ordered In0.5Ga0.5Sb(11-20) slab in P3m1, slab thickness = 6.7 Å / DFT-PBEsol / electron affinity 4.46 eV
m-GaTe, isolated sheet, thickness of 2 layers / HSE06@PBE (remark: doubtful: the k-mesh, or the interpolation on it, may be too coarse) / electron affinity 3.67 eV
Mo3S5Se in Cm, sheet, 1 layer / DFT (LDA) (remark: doubtful: it includes the strain energy of another functional's geometry) / formation energy -1.03 eV per atom
BiSbSe3 in R3m, isolated sheet, thickness of 3 layers / DFT-HSE06 / calculated smallest direct gap 0.561 eV
Ba4Zr2SnPbO12 in I4/mmm / DFT-PBE / electron effective mass 0.25 electron masses
SnP3(10-11) slab in R-3m, slab thickness = 16.3 Å / DFT-PBEsol / surface energy 0.43 J/m²
CuI in P3m1, isolated sheet, thickness of 2 layers / DFT (LDA) / cleavage energy 0.15 J/m²
Ga2NbSbO8 in Cm, neutral vacancy on the O sublattice (VO) (site 8 of 8), 36-atom supercell, elemental reference states / DFT-r2SCAN (remark: doubtful: it includes the strain energy of another functional's geometry) / formation energy 5.62 eV
Zr2HfGeO8 in I-4 / DFT-PBEsol / mean electronic relative permittivity 5.124
wurtzite InAs in P63mc / GFN1-xTB (tight binding) / volume 28.1 Å³ per atom; vs lab value: InAs (F-43m): volume 27.79 Å³/atom (diffraction)
Ru2FeSn(110) slab in Fm-3m, slab thickness = 6.5 Å / DFT-PBEsol / work function 4.66 eV
high-temperature tetragonal NbPO5, neutral vacancy on the P sublattice (VP), 28-atom host supercell / SCAN / net spin moment of the cell 5 μB / largest spin moment on one atom 0.745 μB
PbSn4SeTe4 in I4mm, (110) surface, 6.4 Å film / DFT-r2SCAN / ionization energy 4.21 eV
beta-Si3N4 in P63/m, (0001) surface, 5.9 Å film / DFT (LDA) / ionization energy 6.59 eV
CdGeP2 chalcopyrite / HSE06@PBE / calculated widest gap near the Fermi level 1.553 eV / calculated gap between filled and empty levels 1.553 eV; vs lab value: band gap 1.8 eV
PtNiSi2(010) slab in Pmc21, slab thickness = 11.6 Å / r²SCAN+rVV10 / surface energy 2.50 J/m²
La3YO6 in P3m1, (11-20) surface, 3.8 Å film / DFT-PBEsol / mean distance to the nearest neighbour 2.194 Å / distance between the film's outermost nuclei 2.307 Å / shortest distance between two atoms 2.117 Å
Bi2Se3, isolated sheet / optB88-vdW / ionization energy 6.16 eV
ordered RuGe0.5Si0.5 in P21 / DFT-PBE (remark: doubtful: the gap is so narrow that the bands may be crossed or inverted) / calculated smallest direct gap 0.285 eV; vs lab value: RuGe0.5Si0.5 (alloy, P213): band gap 0.2 eV (electrical transport)
W6Mo(110) slab in C2/m, slab thickness = 4.3 Å / revPBE / work function 4.14 eV
ordered Cd0.5Hg0.5I2 in P-4m2, Te dopant on an I site (TeI) (next to 2 Cd), Te doping level: 12.5% / HSE06@PBE (remark: doubtful) / net spin moment of the cell 1 μB / largest spin moment on one atom 0.324 μB
MoP in P-6m2 / DFT-PBE / volume 14.5 Å³ per atom; vs lab value: volume 14.35 Å³/atom (diffraction)
Cs2PtH6 in Fm-3m, (110) surface, 9.4 Å film / DFT-PBEsol / ionization energy 5.16 eV
alpha-SnO in P4/nmm, isolated sheet, thickness of 4 layers / PBE+rVV10L / ionization energy 4.28 eV; vs lab value: SnO (P4/nmm): ionisation energy 4.65 eV (film, p-type, measured in air, photoelectron spectroscopy in air)
Sn2Si3CGe4(010) slab in Imm2, slab thickness = 7.9 Å / DFT-PBE / surface energy 0.81 J/m²
PtPdSi2 in Pmc21, Zn dopant on a Pt site (ZnPt), Zn doping level: 12.5% / DFT-PBEsol / density of states within about 0.4 eV of the Fermi level 0.278 states/eV per atom
ordered Na0.5Li0.5O4Cl(010) slab in Amm2, slab thickness = 10.2 Å / HSE06@PBE / calculated band gap 7.39 eV
crocoite (PbCrO4) / PET-MAD-S 1.6 (machine-learned potential) / volume 14.6 Å³ per atom; vs lab value: volume 14.62 Å³/atom (diffraction)
antifluorite Mg2Pb(110) slab, slab thickness = 4.9 Å / DFT-PBE / electron affinity 3.39 eV
corundum V2O3(0001) slab, slab thickness = 7.1 Å / DFT-PBEsol (remark: doubtful) / density of states within about 0.2 eV of the Fermi level 0.580 states/eV per atom / spin polarisation near the Fermi level 67.42 %
ordered Hf0.5Zr0.5N in I41/amd / DFT (LDA) / calculated band gap 0.00 eV
ordered LiTa0.5Nb0.5O3 in R3, neutral vacancy on the Nb sublattice (VNb), 40-atom host supercell / SCAN / calculated widest gap near the Fermi level 1.869 eV / calculated gap between filled and empty levels 0.000 eV